Simulation summary

r²SCAN+rVV10 gives SeSn₃Te₂ (Cm) a bulk modulus B of 36 GPa.
Boltzmann equation in r²SCAN gives Mg₂P₂Sr (P3̄m1) (temperature: 300) an avg. lattice thermal conductivity (LTC) at 300 K with the r2SCAN meta-GGA of 7.5 W m⁻¹ K⁻¹, a minimum principal component of κ_ph(300 K) from the BTE at the r²SCAN level of 6.36 W m⁻¹ K⁻¹, a max/min LTC anisotropy at 300 K (DFT-r2SCAN + BTE) of 1.27, an average frequency-normalised phonon linewidth at 300 K (Boltzmann transport, r2SCAN) of 1.10 % and a proportion of κ_L due to wave-like phonon tunnelling at 300 K (Boltzmann equation, r2SCAN) of 1.03 %.
DFT-r2SCAN predicts that the (112) face of AlCo₆Ge (P4/mmm) has a surface energy of 1.96 J m-2.
r²SCAN+rVV10 gives In₄STe₂ (P2₁2₁2) an atomic volume of 29.8 Å3/atom.
r²SCAN+rVV10 predicts that the (112̄0) face of GaSbTeZn (R3m) has a surface energy of 0.57 J m-2.
r²SCAN, for the best-conducting or the mean polarisation gives Al₃Ca (R3̄m) a lowest plasmon energy (best-conducting or mean polarization) of 13.66 eV.
DFT-r2SCAN predicts that the (0001) face of NNbS (R3̄m) has a surface energy of 0.03 J m-2.
DFT-r2SCAN gives Nb₂SnTa (Ama2) a shear modulus G of 37 GPa and a Young's modulus of elasticity of 105 GPa.
DFT-HSE06 gives F₄LuNa (P3) a calculated direct band gap of 9.80 eV.
r²SCAN+rVV10 gives Ba₃Mo₄O₁₂ (Im3̄m) a bulk modulus B of 190 GPa.
DFT-r2SCAN predicts that W6O15N (P2/m) has an atomic volume of 13.4 Å3/atom.
DFT-r2SCAN predicts that the (111) face of MgPdSn (Pnma) has a surface energy of 0.85 J m-2.
DFT-r2SCAN predicts that Cs₃Hf₂O₆Tl (Ama2) has a formation enthalpy of -2.54 eV/atom.
PBEsol with the coupling to phonons gives MoNb₂Se (P4/nmm) a γ of 12.32 mJ/(mol K²).
HSEsol gives Ag2Hg2GeO4 (I222) a magnetization M of 0.00 Bohr magnetons per atom.
DFT-r2SCAN gives CsPrCdS3 (Cmcm) an atomic volume of 30.9 Å3/atom.
DFT-HSE06 predicts that Al₂MgP₂S (P6₃mc) has a calculated direct band gap of 3.45 eV, a mass density of 2.25 g/cm3 and a formation energy ΔE_cp relative to the most competing phases of 46 meV/atom.
rev-vdW-DF2 predicts that CO₄Si (I4̄) has an atomic volume of 10.4 Å3/atom.
DFT-r2SCAN predicts that Si₄Ti₅ (Pnma) has a shear modulus G of 102 GPa and a Young's modulus of elasticity of 249 GPa. In the lab, Si4Ti5 (P41212) shows a Young's modulus of 241 GPa (polycrystal, nanoindentation at 50 mN).
DFT-r2SCAN gives AgCu₂TaTe₄ (P4̄2m) an atomic volume of 28.6 Å3/atom.
DFT-HSE06 predicts that LaGaGeO5 (C2/c) has a calculated energy gap of 5.11 eV.
strained cells' levels (r²SCAN, without spin-orbit coupling) gives Cu₄P₁₀Sn (R3m) (temperature: 600, bands: hse06, carriers: electrons, doping: 19) a conduction-band deformation potential of 1.9 eV.
Meep, on r²SCAN predicts that MgTi2N3 (Fddd) has a WGP extinction ratio at 248 nm of 43.7 dB and a pass-axis transmittance of the wire grid at 248 nm of 40 %.
DFT-r2SCAN predicts that Ag₂CsGaRb₂S₃Se (P2₁/c) has a formation enthalpy of -0.97 eV/atom.